Rb2HOCl (space group P21/m) by HSE06 => calculated band gap 5.1 eV
AgAlO2 (space group P63/mmc), +1% uniaxial strain along [0001] by MS-PBEl => calculated band gap 1.5 eV [expt.: unstrained AgAlO2 (Pna21): band gap 2.95 eV (powder)]
Ru2Ni intermetallic (space group I4/mmm) by HSE03+SOC => calculated band gap 0.0 eV
Co7In (space group Fm-3m), on the lattice of Rh7In by LDA (VWN) => calculated band gap 0.0 eV
ordered PbS0.5Se0.25Te0.25 (space group P4mm), uniaxially strained by +3% along [100] by PBEsol => calculated band gap 0.0 eV
ordered MgSe0.25Te0.75 (space group R3m), -2.4% biaxial strain parallel to (0001), zero out-of-plane strain by DSH => calculated band gap 3.6 eV
ordered Mg0.5Cd0.5O (space group R-3m) by M05-2X => calculated band gap 6.6 eV
HfPtS2Se2 (space group C2/m) by GW (G₀W₀@HSE06) => calculated band gap 1.4 eV
Au2CdSiTe4 (space group I-42m) by PBE0 => calculated band gap 1.0 eV
MnNi2Ga intermetallic (space group P4/mmm) by BLYP => calculated band gap 0.0 eV [expt.: MnNi2Ga (phase not stated): band gap 0 eV (metallic, no gap)]
Tl7Sn3 intermetallic (space group C2/m) by HSE06 => calculated band gap 0.0 eV
Rb2NbO3F (space group I4mm) by HSE06 => calculated band gap 3.0 eV